Calculated properties

| formula | space group | case | functional | remark | highest optical phonon frequency at Γ [cm⁻¹] | lab value |
|---|---|---|---|---|---|---|
| In2SeS | P3m1, #156 | - | HSE06+D3 | without LO-TO splitting | 281 | - |
| YRe2Ga2C | P4/mmm, #123 | - | HSE | without LO-TO splitting | 580 | - |
| Ti3Mg2 | R-3m, #166 | - | r²SCAN | without LO-TO splitting | 300 | - |
| Fe2Co | I4/mmm, #139 | - | MACE-MPA-0 (machine-learned potential) | without LO-TO splitting | 279 | - |
| L12 Ni3Co | - | biaxially strained by +2.4% in the (001) plane | GGA-PBEsol | without LO-TO splitting | 285 | - |
| Sb2Se2Te | R-3m, #166 | uniaxially strained by -2% along [11-20] | r²SCAN+D3(BJ) | without LO-TO splitting | 200 | - |
| PtTe | R-3m | -2.4% uniaxial strain along [1-100] | r²SCAN+D3(BJ) | without LO-TO splitting | 181 | PtTe (R-3m): highest zone-centre phonon = 185.1 cm⁻¹ (film, Raman) |
| Hf2V3Co | R-3m, #166 | - | r²SCAN | without LO-TO splitting | 329 | - |